{"formula": "Sc₃Zr", "sg": "P6₃/mmc", "xc": "SevenNet-0 (machine-learned potential)", "cell volume per atom [Å^3/atom]": 23.9}
{"formula": "Hf2PtS3Se3", "case": "neutral S vacancy (site 2 of 3) in a sheet, 27-atom cell", "xc": "DFT (PBEsol)", "ionisation energy [eV]": 5.55}
{"formula": "B2 CoFe", "case": "osmium-for-iron substitution, 1 out of 16", "xc": "PBEsol+DMFT", "maximum dynamically screened moment of a d shell in the paramagnetic state [μB]": 2.441, "largest instantaneous d-shell moment m_inst [μB]": 2.699}
{"formula": "silver gallium telluride (AgGaTe₂)", "sg": "I4̄2d", "xc": "r2SCANh", "computed maximum bandgap in the neighbourhood of the Fermi energy [eV]": 1.288, "computed occupied-unoccupied gap [eV]": 1.288, "experiment": "band gap 1.32 eV"}
{"formula": "Y3NiZn2Al3", "sg": "P-62m", "case": "(10-10) surface, 6.0 Å film", "xc": "DFT (PBEsol)", "E_surf [J m-2]": 1.46}
{"formula": "MgHgSe2", "sg": "P21/m", "case": "neutral Mg vacancy, 32-atom cell, from the pure elements", "xc": "DFT (PBEsol)", "formation energy E_f [eV]": 4.02}
{"formula": "In₄NP₂As", "sg": "Pm", "xc": "HSE06 hybrid DFT", "computed occupied-unoccupied gap [eV]": 0.087}
{"formula": "ordered Cd₀.₈Hg₀.₂Se", "sg": "I4̄m2", "case": "(100) face, film thickness 8.6 Å", "xc": "PET-OMat-S (machine-learned potential)", "E_surf [J m-2]": 0.23}